formula & symmetry & system & experiment & method & remark & atomic volume [A^3/atom] \\
\hline
Ir1 Ta1 & P4/mmm, No. 123 & +1.5% uniaxial deformation along [100] & unstrained Ir1 Ta1 (Pmma): volume = 15.47 Å³/atom (diffraction) & DFT (r2SCAN) & - & 15.9 \\
Cu1 S2 Sc1 & R$\bar{3}$m, No. 166 & - & Cu1 S2 Sc1 (P3m1): volume = 18.40 Å³/atom (diffraction) & optB86b-vdW & - & 21.5 \\
Ag1 In1 Mg2 Se4 & I$\bar{4}$2m, No. 121 & under an applied pressure of 3 GPa & - & DFT (PBEsol) & - & 25.3 \\
L12 Pt3In & Pm-3m & +0.75% uniaxial strain along [111] & unstrained Pt3In (Pm-3m): volume = 15.86 Å³/atom (diffraction) & optB88-vdW & - & 16.9 \\
ordered Ta$_{0.5}$Nb$_{0.5}$N & P31m, No. 157 & - & - & hybrid DFT (HSE06) & - & 11.3 \\
Pt4Sn3SiS4 & P1 & - & - & PET-MAD-S 1.6 (machine-learned potential) & - & 18.8 \\
Mg1 Rh1 Zr2 & P4mm, No. 99 & under an applied pressure of 3 GPa & - & LAK & - & 19.9 \\
Mg2CdZn3Se6 & P3m1 & - & - & DFT (r2SCAN) & - & 24.9 \\
Pt1 W1 & Pmma, No. 51 & - & - & DFT (PBEsol) & - & 15.1 \\
Cs1 S2 Y1 & R$\bar{3}$m, No. 166 & - & - & MACE-MPA-0+D3(BJ) (machine-learned potential) & - & 28.4 \\
B2 Ta1 W1 & C2, No. 5 & - & - & hybrid DFT (HSE06) & - & 10.7 \\
Fe1 Hf1 Rh2 & P4/mmm, No. 123 & - & - & hybrid DFT (HSE06) & not the ground state & 15.2 \\
Au4 Br1 Cl1 K5 Rb1 & Imm2, No. 44 & - & - & mBEEF & - & 32.7 \\
C15 TaV$_2$ & Fd$\bar{3}$m, No. 227 & - & volume = 15.29 Å³/atom (diffraction) & SOGGA & - & 14.6 \\
Cd3 S4 Se1 Zn2 & R3m, No. 160 & - & - & Stillinger-Weber (force field) & - & 23.1 \\
Ag4 Cl2 Cu1 N1 & Immm, No. 71 & - & - & AM05 & - & 19.4 \\
Ca1 Ga2 Pt1 Sn1 & Fmm2, No. 42 & - & - & WC & - & 21.2 \\
Cd2 S2 Se1 Zn1 & P1, No. 1 & - & - & DFT (LDA) & - & 19.8 \\
MgZrIrAl & F-43m & - & - & vdW-DF & - & 17.3 \\
Co3 Ni1 Rh2 Ti2 & Fmmm, No. 69 & +1.2% uniaxial deformation along [001] & - & DFT (PBEsol) & - & 12.0 \\
Bi2 Ca4 O1 & I4/mmm, No. 139 & - & - & hybrid DFT (HSE06) & - & 26.5 \\
Mo1 S4 Ti1 & Pm, No. 6 & - & - & DFT (LDA) & - & 16.9 \\
ordered Si$_{0.5}$Ge$_{0.5}$ & P$\bar{6}$m2, No. 187 & - & - & DFT (r2SCAN) & - & 21.3 \\
β-InSe & - & +2% uniaxial deformation along [1$\bar{1}$00] & - & PET-OMat-S+D3(BJ) (machine-learned potential) & - & 29.8 \\
Ca3 N2 O1 Zn1 & P4/mmm, No. 123 & - & - & DFT (PBEsol) & - & 15.0 \\
beta-Mg$_2$Si & - & -1.2% uniaxial deformation along [001] & unstrained Mg2Si (Fm-3m): volume = 21.22 Å³/atom (diffraction) & PET-MAD-S 1.6 (machine-learned potential) & - & 21.0 \\
P3 Sr1 & C2/m, No. 12 & - & - & DFT (r2SCAN) & - & 22.6 \\
V2C & R-3m & - & V2C (Pbcn): volume = 10.99 Å³/atom (diffraction) & DFT (PBEsol) & - & 10.8 \\
In1 O2 Ti4 Zn1 & P$\bar{6}$m2, No. 187 & biaxial ε$_∥$ = -2.4%, (10$\bar{1}$0) plane & - & PET-OMAD-S (machine-learned potential) & - & 13.0 \\
Be1 S1 & P4$_2$/mnm, No. 136 & - & - & MACE-MPA-0 (machine-learned potential) & - & 15.2 \\
Zr6InSi & Pm-3 & - & - & hybrid DFT (HSE06) & - & 21.2 \\
CuAsO4 & I-4 & - & - & PET-MAD-S 1.6 (machine-learned potential) & - & 13.0 \\